Calculated properties

With PBE+U, we obtain for MnO₄PbSi (Pnma, #62) a volume per atom of 15 Å³ per atom.
Calculations on Li4Eu7Hg4Ge10 (Cmmm) with PBE+U yield a volume per atom of 24 Å³ per atom.
With PET-OMat-S (machine-learned potential), we obtain for Ruddlesden-Popper Sr3Fe2O6 (I4/mmm) (+2.4% biaxial strain in the (110) plane) a volume per atom of 15 Å³ per atom.
With MACE-MPA-0 (machine-learned potential), we obtain for beta-BrCu a volume per atom of 24 Å³ per atom. As measured, it has a volume of 23.77 Å³/atom (diffraction).
With PBEsol, we obtain for Ba₃Hf₂O₉Zr (P4/mmm, #123) a volume per atom of 14 Å³ per atom.
With PBE, we obtain for PdSn4 (Ccce) (-0.5% uniaxial strain along [001]) a volume per atom of 26 Å³ per atom. Measurements on unstrained PdSn4 (Ccce) find a volume of 23.55 Å³/atom (diffraction).
With PBEsol, we obtain for CuInO₆Sn₂ (Pmm2, #25) (uniaxially strained by +1.2% along [001]) a volume per atom of 14 Å³ per atom.
With r2SCAN, we obtain for Mg₃O₈Zn₅ (Pm, #6) (uniaxially strained by -1% along [001]) a volume per atom of 12 Å³ per atom.
Calculations on Pb₂SeSnTe₂ (P3m1, #156) with rev-vdW-DF2 yield a volume per atom of 32 Å³ per atom.
With GFN1-xTB (tight binding), we obtain for w-BN (P6₃mc, #186) ((0001) in-plane biaxial strain of -1.5%) a volume per atom of 6 Å³ per atom. Experiment gives unstrained BN (F-43m) a volume of 5.91 Å³/atom (diffraction).
Calculations on HfTe₂ (Pa-3, #205) with r2SCAN+rVV10 yield a volume per atom of 29 Å³ per atom.
Calculations on PbSiSn₂ (Pmm2, #25) ((001) in-plane biaxial strain of +1.5%) with LDA yield a volume per atom of 31 Å³ per atom.